{"compound": "Ba2AlVO6", "space_group": "Pmm2", "method": "HSE06 hybrid DFT", "calculated Eg^dir [eV]": 2.311}
{"compound": "MgCdSc4Se8", "space_group": "F-43m", "method": "GGA-PBE", "calculated Eg^dir [eV]": 0.759}
{"compound": "Pb3HfTi2O9", "space_group": "P4mm", "method": "PBE+U", "calculated Eg^dir [eV]": 2.848}
{"compound": "anatase titanium dioxide", "space_group": "I4_1/amd", "system": "+3% [100]/[001] shear strain", "method": "GGA-PBE", "calculated Eg^dir [eV]": 2.474, "experimental value": "unstrained TiO2 (anatase, I41/amd): smallest direct gap 3.5 eV"}
{"compound": "Ge2Bi2Te5", "space_group": "Cm", "system": "+2.25% uniaxial strain along [100], other dimensions held", "method": "GGA-PBEsol", "calculated Eg^dir [eV]": 0.373}
{"compound": "ordered MgTe0.25Se0.75", "space_group": "R3m", "system": "biaxial ε∥ = -3%, (0001) plane", "method": "r2SCAN meta-GGA", "calculated Eg^dir [eV]": 1.938}
{"compound": "3R-molybdenum disulfide", "space_group": "R3m", "system": "ε_[11-20] = +1.6%, uniaxial", "method": "r2SCAN+rVV10", "calculated Eg^dir [eV]": 1.727}
{"compound": "SrCaZr2O6", "space_group": "Imm2", "system": "external pressure of 15 GPa", "method": "PBE0@PBE", "calculated Eg^dir [eV]": 6.527}
{"compound": "Cs6OCl4", "space_group": "R-3c", "system": "ε_[0001] = -1%, uniaxial", "method": "r2SCAN meta-GGA", "calculated Eg^dir [eV]": 2.511}
{"compound": "Pb2HfTiO6", "space_group": "P4/mmm", "system": "at 9 GPa", "method": "HSE06 hybrid DFT", "calculated Eg^dir [eV]": 2.796}
{"compound": "MgZn2O3", "space_group": "Cm", "system": "-2% uniaxial strain along [010]", "method": "HSE06@PBE", "calculated Eg^dir [eV]": 3.114, "experimental value": "MgZn2O3 (alloy, P63mc): band gap 3.99 eV (film, optical transmission)"}
{"compound": "In2GaAl3N6", "space_group": "Cm", "system": "-0.75% biaxial strain in the (001) plane", "method": "HSE06@PBE", "calculated Eg^dir [eV]": 2.905}
{"compound": "In5Al3P7As", "space_group": "Cm", "system": "biaxial ε∥ = -3%, (001) plane", "method": "PBE0@PBE", "calculated Eg^dir [eV]": 2.692}
{"compound": "WMoTe4", "space_group": "Pmma", "system": "-1% uniaxial strain along [001]", "method": "r2SCAN meta-GGA", "calculated Eg^dir [eV]": 0.928}
{"compound": "SiSe2 (silicon diselenide)", "space_group": "I-42d", "method": "HSE06+D3(BJ)", "calculated Eg^dir [eV]": 3.510}
{"compound": "SrTiO3 (strontium titanate)", "space_group": "Amm2", "system": "external pressure of 4.5 GPa", "method": "GW (G₀W₀@PBE)", "calculated Eg^dir [eV]": 3.730, "experimental value": "SrTiO3 (cubic perovskite) at ambient pressure: smallest direct gap 3.75 eV (Γ-Γ)"}